Calculated properties

## monoclinic sodium hydroxide
DFT-PBE results
remark: doubtful
hole eff. mass (directional harmonic avg.): 1.354 m_e

## TaNbP2 (No. 44)
RPBE results
remark: doubtful: it includes the strain energy of another functional's geometry
total energy minus that of the Pmm2 configuration in which 25% of pairs are unlike: -1.270 meV atom⁻¹

## Ta3Nb2C5 (No. 12), (001) biaxial strain, ε∥ = +2%, ε⊥ = 0
DFT-PBEsol results
average nearest-neighbor distance: 2.225 Å
minimum first-shell distance around Ta: 2.215 Å
distance from tantalum to the furthest atom in its first coordination sphere: 2.263 Å

## HfC (hafnium carbide) (No. 186)
DFT-PBEsol results
atomic volume: 15.5 Å^3/atom

## Zn2SeTe (No. 3), under biaxial strain of +2.4% in the (100) plane
Stillinger-Weber (force field) results
remark: doubtful: it relaxed to a cell whose proportions differ from the given one's by over 8%
energy relative to the unstrained structure: 11.14 meV atom⁻¹
mean in-plane stress σ∥ (positive = tensile): 2.556 GPa

## Pb2LaTaO6 (P4/mmm)
DFT-PBE results
atomic volume: 16.5 Å^3/atom

## Sr2HfTiO6 (No. 38)
LAK results
remark: doubtful
hole eff. mass (directional harmonic avg.): 1.425 m_e

## kesterite CZTS
DFT-PBE results
E_f: -0.49 eV/atom
measured: formation enthalpy = -468 kJ/mol (at 298 K, by reaction calorimetry from simple sulphides)

## Rb2AgTaS4 (Fddd)
DFT-PBE results
remark: doubtful
conduction-band effective mass: 1.97 m_e

## Mo3WO8 (No. 10)
DFT-PBEsol results
mean distance between the molybdenum site and the 6 closest atoms: 2.010 Å

## Pb2ZnS2Se (I-4m2), on the lattice of Cd2ZnS2Se
DFT-PBEsol results
DOS near EF (about ±0.2 eV): 0.158 states/eV per atom

## α-cadmium sulfate (No. 31)
DFT-PBE results
atomic volume: 13.1 Å^3/atom
measured: volume = 12.12 Å³/atom (diffraction)

## CaTi2O4 (Cmcm), -0.8% uniaxial strain along [010]
GFN1-xTB (tight binding) results
atomic volume: 7.4 Å^3/atom
measured: unstrained CaTi2O4 (Cmcm): volume = 10.87 Å³/atom (diffraction)

## WMoN2 (P-3m1)
LDA (VWN) results
DOS near EF (about ±0.2 eV): 0.455 states/eV per atom
average band velocity magnitude at EF: 7.215 10⁵ m/s

## Al3B5N8 (No. 156), 1 GPa
PBE+D3(BJ) results
a-axis lattice constant: 2.614 Å
lattice parameter c: 25.62 Å
ρ: 2.706 g/cm^3
average nearest-neighbor distance: 1.633 Å
minimum first-shell distance around N: 1.509 Å
distance from nitrogen to the furthest atom in its first coordination sphere: 2.012 Å

## TeBr2 (tellurium dibromide) (No. 136)
rev-vdW-DF2 results
calculated bandgap energy: 0.64 eV

## Sn6Pb5Si (P1)
PW91 results
E_f: 0.18 eV/atom

## ZrGa12 (No. 225)
DFT-PBEsol results
atomic volume: 21.9 Å^3/atom

## InGaAlN3 (No. 156)
DFT-PBE results
atomic volume: 12.8 Å^3/atom

## YInAl2N4 (No. 12)
WC results
remark: doubtful: it includes the strain energy of another functional's geometry
E_f: -0.94 eV/atom

## PtSe2 (platinum diselenide), nanosheet
DFT-PBEsol results
calculated bandgap energy: 1.36 eV

## TiFeO3 (No. 161), under biaxial strain of +2.25% in the (0001) plane
rSCAN results
largest single-site spin moment (m_max): 3.746 Bohr magnetons
measured: unstrained TiFeO3 (ilmenite, R-3): ordered moment = 4 μB (for Fe)

## Fe2AsSb (No. 38), under biaxial strain of +1% in the (001) plane
DFT-PBEsol results
distance from arsenic to the furthest atom in its first coordination sphere: 2.460 Å
strain perpendicular to the (001) plane: -1.134 %

## CdI2 (cadmium iodide), nanosheet
DFT-PBE results
average two-dimensional elastic modulus E2D: 24.26 N/m

## HfZn3 (No. 194)
DFT-r2SCAN results
DOS near EF (about ±0.2 eV): 0.394 states/eV per atom

## KMnH3 (No. 221), using the RbMnH3 cell parameters
DFT-PBEsol results
average nearest-neighbor distance: 2.157 Å
mean distance between the potassium site and the 12 closest atoms: 2.817 Å

## α-Ga4GeO8
DFT-r2SCAN results
minimum first-shell distance around O: 1.826 Å
distance from oxygen to the furthest atom in its first coordination sphere: 2.080 Å

## Sn3GeSi2N8 (No. 6), under biaxial strain of +3% in the (001) plane
DFT-PBEsol results
distance from tin to the furthest atom in its first coordination sphere: 2.106 Å
strain perpendicular to the (001) plane: -2.675 %

## TiTa2NbAl12 (Pmmm)
PET-MAD-S 1.6 (machine-learned potential) results
lowest zone-center optical phonon frequency (negative if imaginary): 129.6 cm⁻¹

## defect chalcopyrite CdIn2Te4 (I-4)
DFT-r2SCAN results
calculated smallest direct gap: 1.224 eV
measured: smallest direct gap = 1.25 eV (293 K, unpolarized, optical absorption)

## tetragonal Ruddlesden-Popper Sr3Hf2O7, 1.5 GPa
MACE-MPA-0+D3(BJ) (machine-learned potential) results
atomic volume: 14.6 Å^3/atom

## MnFe2Ni3 (P4/mmm), +0.5% biaxial strain in the (001) plane
MACE-MPA-0 (machine-learned potential) results
energy relative to the unstrained structure: 0.292 meV atom⁻¹
mean in-plane stress σ∥ (positive = tensile): 0.798 GPa